Simulation summary

| formula | space group | case | expt. | theory | remark | result |
|---|---|---|---|---|---|---|
| PbMoO3Se | Amm2 | - | - | MACE-MPA-0 (machine-learned potential) | without LO-TO splitting | highest phonon wavenumber at q = 0 (without LO–TO splitting) 721 cm^-1 |
| TaNb3P4 | C2/m | - | - | PBEsol | - | cell volume per atom 16 A^3/atom |
| epsilon-Ag3Sn | - | - | volume = 18.49 Å³/atom (diffraction) | PBEsol | - | cell volume per atom 18 A^3/atom |
| aluminium monoselenide (AlSe) | C2/m | - | - | rev-vdW-DF2 | - | lowest optical phonon frequency at Γ (imaginary shown as negative) 112.2 cm^-1 |
| ZnSnO3 | Pnma | - | - | PBE+D3 | - | cell volume per atom 12 A^3/atom |
| ZrTiO4 | Cmmm | +1% biaxial strain in the (001) plane | - | PBE | - | cell volume per atom 12 A^3/atom |
| Pb3SnTi2O9 | Pmm2 | - | - | SCAN | doubtful: it includes the strain energy of another functional's geometry | enthalpy of formation -2.3 eV/atom |
| SbTe4 | P4/mcc | - | - | revTPSS | - | theoretical energy band gap 0.0 eV |
| SnSi3C4 | P-43m | - | - | PBEsol | - | low-frequency dielectric constant 12 |
| IrO2 | P42/mnm | -2% uniaxial strain along [110] | unstrained IrO2 (rutile, P42/mnm): highest zone-centre phonon = 752 cm⁻¹ (Raman scattering) | r²SCAN | without LO-TO splitting | highest phonon wavenumber at q = 0 (without LO–TO splitting) 799 cm^-1 |
| Mo3VS7Se | Cm | at 4 GPa | - | PBE+D3(BJ) | doubtful | average DOS within approximately ±0.4 eV of the Fermi level 0.250 states/eV per atom |
| SnSb | F-43m | - | - | PET-OMAD-S (machine-learned potential) | - | enthalpy of formation 0.2 eV/atom |